DFT results

According to PET-OMAD-S (machine-learned potential), BeAsP (Pna2₁) has a formation energy of -0.20 eV per atom.
When CaZn (Cmcm) is measured, a = 4.202, b = 11.61, c = 4.442 Å (quoted from ICSD entry 58944, on the paper's own axes) and the density is 3.23 g/cm³ (CrB type, X-ray density, X-ray diffraction). At the DFT-r2SCAN level, CaZn (Cmcm) shows a lattice constant a of 4.211 Å, a lattice constant b of 11.17 Å, a lattice constant c of 4.454 Å, a density of 3.343 g/cm³, a mean distance to the nearest neighbour of 2.855 Å and a shortest distance from Ca to its first shell of neighbours of 3.112 Å.
According to DFT-r2SCAN, CaCu₂Se₂ (P3̄m1) has a mean electron effective mass of 0.14 electron masses.
According to DFT-PBEsol, Nb₅V₂ (I4/mmm) (-3.6% isotropic strain within the (001) plane) has a volume of 15.7 Å³ per atom.
According to WC, Zr₂Ru₃NiSi₂Ge (Amm2) has a density of states within about 0.2 eV of the Fermi level of 0.641 states/eV per atom.
At the DFT-PBEsol level, Fe₆AlSn (P4/mmm) shows a volume of 12.1 Å³ per atom.
According to rMGGAC, layered perovskite Sr2MoO4 (I4/mmm) (+2% uniaxial strain along [001], other dimensions held) has a density of states within about 0.2 eV of the Fermi level of 0.314 states/eV per atom.
According to DFT-HSE06, ordered LiBr₀.₅I₀.₅ (P4/mmm) has a volume of 23.8 Å³ per atom.
Experiment gives unstrained Co0.25Pt0.75 (Pm-3m) a saturation moment per atom of 0.61 μB. At the MS-PBEl level, L12 CoPt₃ (uniaxial strain ∥ [001]: -1%) shows a net magnetic moment of 0.77 μB per atom.
According to r2SCAN+D3(BJ), HfZrSnTe₆ (R3̄) has a volume of 31.8 Å³ per atom.
At the DFT-HSE06 level, LaY₂O₄ (Cmcm) (+1.5% biaxial strain in (001), no Poisson relaxation) shows a theoretical band gap of 0.00 eV.
According to DFT-r2SCAN, MnFeSn (Pnma) (-1.2% isotropic strain within the (001) plane) has a net magnetic moment of 1.89 μB per atom.
According to HSE06+D3, SO₂ (sulfur dioxide) (Cc) has a mean electron effective mass of 3.32 electron masses.
At the SevenNet-0+D3(BJ) (machine-learned potential) level, Cd3Hg2Se5 (Imm2) shows a formation energy of -0.41 eV per atom.
According to SevenNet-0 (machine-learned potential), Sc3NbCo4 (P4/mmm) has an elastic constant C44 of 34.07 GPa, a Poisson's ratio (Hill average) of 0.403, a longitudinal speed of sound in a polycrystal of 5.379 km/s, a transverse speed of sound in a polycrystal of 2.165 km/s and an elastic Debye temperature of 295.6 K.
At the DFT-HSE06 level, La₂Ni₃ZnSb₄ (P4̄m2) (uniaxial strain ∥ [110]: +0.5%) (remark: doubtful: the average over energy may be far from the value at the Fermi level itself, and can even change the other way) shows a density of states within about 0.2 eV of the Fermi level of 0.265 states/eV per atom.
According to DFT-PBEsol, Mn₂Ag₂AsS₆ (C2/m) (C2/m site ordering, fraction of unlike pairs = 67%) (remark: not the ground state) has a lattice constant a of 5.943 Å, a lattice constant b of 10.03 Å, a lattice constant c of 7.155 Å, a density of 4.692 g/cm³ and a mean distance to the nearest neighbour of 2.291 Å.
At the DFT-PBEsol level, SrCaMg₂Cu₄ (P4/mmm) (uniaxial strain ∥ [100]: -1%) shows a density of states within about 0.4 eV of the Fermi level of 0.430 states/eV per atom, an energy relative to the unstrained cell of 0.213 meV/atom and a uniaxial stress, positive in tension of -0.219 GPa.
According to DFT-PBEsol, CaY₂O₄ (Fd3̄m) (keeping the CaLa₂O₄ lattice) has a shear modulus (Hill average) of 43.43 GPa, a Young's modulus (Hill average) of 103.6 GPa, an elastic constant C11 of 104.4 GPa, an elastic constant C12 of 31.95 GPa and an elastic constant C44 of 49.05 GPa.
According to DFT-PBEsol, InCdGaF6 (P312) has a mean electron effective mass of 0.49 electron masses.
According to LAK, Sn3Si2GeN8 (Cm) (at 10 GPa) has a mean electron effective mass of 0.32 electron masses.
At the rev-vdW-DF2 level, P₃AsS₆ (P2₁/m) (keeping the Sb₃AsS₆ lattice) shows a mean distance to the nearest neighbour of 2.219 Å and a mean distance from the P site to its first shell of neighbours of 2.541 Å.
According to DFT-PBEsol, ordered Ba₀.₂₅Ca₀.₇₅O (Cmmm) has an elastic Debye temperature of 492.3 K.
At the HSE06+D3 level, SnPt₂S₃Se₃ (P3m1) shows a density of 7.207 g/cm³, a mean distance to the nearest neighbour of 2.485 Å, a lattice constant a of 3.650 Å, a lattice constant c of 16.82 Å and a mean distance from the Sn site to its 6 nearest neighbours of 2.607 Å.